Calculated properties

Compound & Space group & Case & Theory & Remark & Result & observed \\
\hline
orthorhombic LiCuZnHfS$_{4}$ & P222 & uniaxial strain ε = -2% along [010] & r2SCAN0 & - & calculated smallest direct gap 3.574 eV & - \\
CsMoBr6 & R-3m & - & MACE-MPA-0 (machine-learned potential) & - & energy of formation -1.02 eV/atom & - \\
hexagonal MoP & - & biaxially strained by -2% in the (11$\bar{2}$0) plane & PBEsol+SOC & - & density of states within about 0.2 eV of the Fermi level 0.397 states/eV per atom; mean Fermi velocity 6.118 10⁵ m/s; energy relative to the unstrained cell 17.44 meV/atom; mean in-plane stress, positive in tension -9.887 GPa & - \\
tetragonal Sc$_{2}$PdSb$_{3}$ & P$\bar{4}$m2 & biaxially strained by +0.75% in the (001) plane & r2SCAN & - & strain normal to the (001) plane -0.728 % & - \\
rhombohedral GaB$_{4}$Sb$_{3}$P$_{2}$ & R3m & - & HSE06 & - & density of states within about 0.2 eV of the Fermi level 0.166 states/eV per atom & - \\
cubic Na$_{3}$P & Pm$\bar{3}$m & - & WC & - & bulk modulus 14 GPa & Na3P (hexagonal Na3As-type, P63/mmc): bulk modulus 26.5 GPa (powder, 300 K, XRD pressure-volume data) \\
tetragonal CS$_{2}$ & P4$_{2}$/mnm & under 2 GPa & HLE16 & - & calculated band gap 3.12 eV & - \\
monoclinic Ge$_{3}$As$_{2}$Sb & C2/m & biaxially strained by -1.5% in the (001) plane & HSE06+D3 & - & calculated band gap 0.56 eV & - \\
orthorhombic Na$_{2}$PtS$_{2}$ & Immm & uniaxial strain ε = -1.6% along [010] & r2SCAN & - & volume 19.6 Å³/atom & - \\
θ-Al2Cu & I4/mcm & - & r2SCAN & - & lattice constant a 5.992 Å; lattice constant c 4.813 Å; density 4.517 g/cm³; mean distance to the nearest neighbour 2.505 Å; shortest distance from Cu to its first shell of neighbours 2.406 Å; longest distance from Cu to its first shell of neighbours 2.554 Å & a = 6.07, c = 4.87 Å (θ (tetragonal), precipitate in Al alloy matrix), density 4.42 g/cm³ (khatyrkite, calculated from X-ray cell, natural crystal with minor Zn) \\
monoclinic Ba$_{2}$La$_{2}$Cu$_{2}$Se$_{3}$S$_{3}$ & Pm & biaxially strained by +4.5% in the (001) plane & r2SCAN & - & calculated band gap 1.28 eV & - \\
trigonal BaFePtO$_{6}$ & P$\bar{3}$1c & - & PBEsol & - & energy of formation -1.39 eV/atom & - \\
full-Heusler TiFe2Ge & Fm-3m & - & SG4 & - & bulk modulus 234 GPa & - \\
orthorhombic AgPS & Pnma & under 1.5 GPa & PET-OMat-S (machine-learned potential) & - & volume 20.7 Å³/atom & - \\
monoclinic BaSrNi$_{2}$Sn$_{2}$ & Cm & - & PBEsol & - & volume 25.0 Å³/atom & - \\
AlB2N2As & Imm2 & - & PBEsol & - & energy of formation -0.55 eV/atom & - \\
rhombohedral AcCd$_{2}$BiO$_{6}$ & R3 & R3 site ordering, fraction of unlike pairs = 50% & PBEsol & - & energy relative to the R3 order with 71% unlike pairs -5.986 meV/atom & - \\
tetragonal Fe$_{2}$AgGa$_{3}$ & P4/mmm & alternating spin-up and spin-down (110) planes & PBEsol & - & density 8.991 g/cm³; mean distance to the nearest neighbour 2.521 Å & - \\
Ti6RuPd & Pm-3 & - & MACE-MPA-0 (machine-learned potential) & - & energy of formation -0.33 eV/atom & - \\
Cd2AlBiO6 & R3 & - & SevenNet-0 (machine-learned potential) & - & shear modulus (Hill average) 55.90 GPa; Young's modulus (Hill average) 145.9 GPa; elastic constant C11 250.8 GPa; elastic constant C12 124.6 GPa; elastic constant C13 79.77 GPa; elastic constant C33 134.7 GPa & - \\
hexagonal ScAuGa & P$\bar{6}$m2 & - & PBEsol & - & elastic Debye temperature 302.3 K & - \\
tetragonal CaFeC & P4/nmm & - & LDA & doubtful: it includes the strain energy of another functional's geometry & energy of formation -0.26 eV/atom & - \\
Sb$_{4}$S$_{3}$Se$_{3}$ & - & sheet, biaxially strained in plane by +1% & PBEsol & - & mean electron mass 0.15 m_e & - \\
orthorhombic Zr$_{3}$Ti$_{2}$Si$_{3}$ & Cmcm & - & PET-OMat-S (machine-learned potential) & - & shear modulus (Hill average) 66.27 GPa; Young's modulus (Hill average) 169.4 GPa; Poisson's ratio (Hill average) 0.278; longitudinal speed of sound in a polycrystal 6.419 km/s; transverse speed of sound in a polycrystal 3.557 km/s; elastic Debye temperature 450.3 K & - \\
orthorhombic Co$_{3}$PtCu$_{2}$ & Amm2 & - & EAM (force field) & - & lowest optical phonon at the zone centre (negative if imaginary) 126.4 cm⁻¹ & - \\
monoclinic Au$_{3}$AlSbAs & P2$_{1}$/m & - & HSE06 & - & calculated band gap 0.00 eV & - \\
tetragonal MgZrCoRh & P$\bar{4}$2m & - & MACE-MPA-0 (machine-learned potential) & without LO-TO splitting & top optical phonon 317 cm-1 & - \\
monoclinic Y$_{3}$Ga$_{2}$SiGe & Cm & - & PBEsol & - & volume 21.2 Å³/atom & - \\
3R-Lu$_{2}$CCl$_{2}$ & - & uniaxial strain ε = -1% along [1$\bar{1}$00] & r2SCAN+D3(BJ) & - & volume 20.0 Å³/atom & - \\
tetragonal Mn$_{2}$Pd$_{3}$ & I4/mmm & parallel spins & PBEsol & - & density of states within about 0.4 eV of the Fermi level 0.580 states/eV per atom; spin polarisation near the Fermi level -8.73 %; largest spin moment on one atom 3.836 μB & Mn0.80Pd1.20 (alloy, CuAuI type, P4/mmm): ordered moment 4.2 μB (for Mn, 298 K, neutron diffraction) \\
C2H8IN & C2/m & at 4.5 GPa & r2SCAN+D3(BJ) & - & lattice constant a 9.519 Å; lattice constant b 9.196 Å; lattice constant c 5.116 Å; density 2.676 g/cm³; mean distance to the nearest neighbour 1.181 Å; shortest distance from H to its first shell of neighbours 1.039 Å & - \\
tetragonal BaVCoP$_{2}$ & I$\bar{4}$m2 & under 1.5 GPa & WC & - & net moment 0.14 μB/atom & - \\